Simulation summary

LDA run on ordered Zn0.5Hg0.5S (P3m1) finished: GH = 23.03 GPa, aggregate Young's modulus Y (VRH) = 62.45 GPa, c11 = 96.91 GPa, c12 = 54.76 GPa, c13 = 53.73 GPa
revTPSS run on strontium iron niobate (Sr2FeNbO6) (Fm-3m) (remark: not the ground state) finished: largest on-site spin moment = 4.020 μ_B
rVV10 run on Cl6Cu2Sn (R3), ε_biax = -3% in the (0001) plane finished: strain energy Es = 8.853 meV/atom, mean biaxial stress (tension positive) = -2.178 GPa
r2SCAN+D3(BJ) run on zircon-type lutetium orthovanadate (I4_1/amd), [110] axis strained uniaxially by -1% finished: mean high-frequency relative permittivity = 4.154, direction-averaged n(0) = 2.038
GFN1-xTB (tight binding) run on Ag8Al (I4/mmm), +3% (110) biaxial strain, out-of-plane dimension fixed finished: strain energy Es = 19.18 meV/atom, mean biaxial stress (tension positive) = 5.061 GPa
PET-MAD-S 1.6 (machine-learned potential) run on AuIRb2 (Cmcm) finished: GH = 6.90 GPa, aggregate Young's modulus Y (VRH) = 17.11 GPa, ν_VRH = 0.241, speed of sound (longitudinal, polycrystalline) = 2.065 km/s, transverse sound velocity vt of the polycrystalline aggregate = 1.207 km/s, Debye temperature from elastic constants = 113.4 K
r²SCAN run on AuIn2 (P4/mmm), on the lattice of PdIn2 finished: phonon contribution to the basal-plane electrical resistivity at 300 K = 10.60 uOhm cm, phonon-limited resistivity along the c axis at 300 K = 14.30 uOhm cm, λ = 0.419, electron MFP at 300 K = 12.41 nm; vs experiment: unstrained AuIn2 (Fm-3m): resistivity 8 μΩ cm (295 K, quoted from Jan et al.)
LDA run on MgSn5 (R32) finished: electronic density of states near the Fermi level (within about 0.2 eV) = 0.516 states/eV per atom
MACE-MPA-0 (machine-learned potential) run on CdPd2Zn6 (P-62m) finished: bulk modulus = 88 GPa
r2SCAN+SOC run on rock-salt lanthanum monosulfide (Fm-3m) finished: electronic density of states near the Fermi level (within about 0.4 eV) = 0.527 states/eV per atom
HSE06+BSE run on CLYC (CLYC) finished: binding energy of the lowest zero-momentum exciton = 1.543 eV, lowest bright exciton energy = 5.307 eV, n_BSE(589 nm) = 1.835; vs experiment: refractive index 1.81 (at 305 nm)
PBEsol run on TiNbGe (Pmmn) finished: bulk modulus = 154 GPa
r²SCAN run on Ti4AuAg (Cmmm) (remark: without LO-TO splitting) finished: highest optical phonon frequency at Γ = 300 cm⁻¹
DSH run on HIrS2 (P3m1) finished: calculated energy gap = 2.9 eV
evGW0@r2SCAN run on wurtz-stannite copper zinc silicon sulfide, [001] axis strained uniaxially by +0.75% finished: calculated energy gap = 2.5 eV; vs experiment: unstrained Cu2ZnSiS4 (orthorhombic, wurtzite-derived, Pmn21): band gap 3.25 eV
PBEsol run on Cl2Fr2K2O (I4/mmm) (remark: doubtful) finished: directionally averaged hole effective mass (harmonic mean) = 1.617 m0